With DFT (r2SCAN), we obtain for SrCaNi [#62] a cell volume per atom of 28.7 A^3/atom. With DFT (r2SCAN), we obtain for W2N3 [Cm] a cell volume per atom of 10.9 A^3/atom. With DFT (r2SCAN), we obtain for strontium nitride chloride [#166] a cell volume per atom of 23.0 A^3/atom. Measurements on it find a volume of 22.81 Å³/atom (diffraction). With DFT (r2SCAN), we obtain for Sr2BN2F [#62] a cell volume per atom of 16.6 A^3/atom. Measurements on it find a volume of 16.40 Å³/atom (diffraction). With DFT (r2SCAN), we obtain for KRh3O6 [#63] a cell volume per atom of 15.1 A^3/atom. Calculations on LaHI2 [P63/mmc] with r²SCAN+rVV10 yield a cell volume per atom of 30.0 A^3/atom. With DFT (r2SCAN), we obtain for CsSc2W6Si6N18 [#38] a cell volume per atom of 12.5 A^3/atom. With DFT (r2SCAN), we obtain for Mo2GeC [#166] a cell volume per atom of 13.4 A^3/atom. With DFT (r2SCAN), we obtain for BiSc3(BO3)4 [R-3] a cell volume per atom of 10.7 A^3/atom. With DFT (r2SCAN), we obtain for Ba3PO2N2H [#15] a cell volume per atom of 17.0 A^3/atom. Calculations on In8Ge6BPO28 [Cm] with DFT (r2SCAN) yield a cell volume per atom of 12.4 A^3/atom. Calculations on ScCuGe [#189] with DFT (r2SCAN) yield a cell volume per atom of 16.1 A^3/atom. With DFT (r2SCAN), we obtain for wolframite-type indium vanadate a cell volume per atom of 11.0 A^3/atom. When InVO4 (Cmcm) is measured, the volume is 13.53 Å³/atom (diffraction). Calculations on MnSi62S [#160] with DFT (r2SCAN) yield a cell volume per atom of 20.2 A^3/atom. Calculations on Sr7BeTa32O88 [#143] with DFT (r2SCAN) yield a cell volume per atom of 13.1 A^3/atom. With DFT (r2SCAN), we obtain for tantalum(V) oxide [#15] a cell volume per atom of 15.3 A^3/atom. When Ta2O5 (Pmmm) is measured, the volume is 12.73 Å³/atom (diffraction). With DFT (r2SCAN), we obtain for Lu2NiSb2 [#115] a cell volume per atom of 23.4 A^3/atom. With DFT (r2SCAN), we obtain for V3Ni2Si [#227] a cell volume per atom of 12.4 A^3/atom. With DFT (r2SCAN), we obtain for Sc6Zr2C7 [Fm-3m] a cell volume per atom of 13.9 A^3/atom. Calculations on Ni6As5Te3 [#164] with DFT (r2SCAN) yield a cell volume per atom of 18.1 A^3/atom. With DFT (r2SCAN), we obtain for gadolinium sesquisulfide [#62] a cell volume per atom of 22.3 A^3/atom. In the lab, Gd2S3 (Pnma) shows a volume of 22.06 Å³/atom (293 K, diffraction). With DFT (r2SCAN), we obtain for Sc2Zr2GeS8 [#14] a cell volume per atom of 23.0 A^3/atom. Calculations on In8Ga6AlMoF32 [#10] with r²SCANh yield a cell volume per atom of 15.9 A^3/atom. With DFT (r2SCAN), we obtain for SrMg9Pd3 [#12] a cell volume per atom of 20.7 A^3/atom.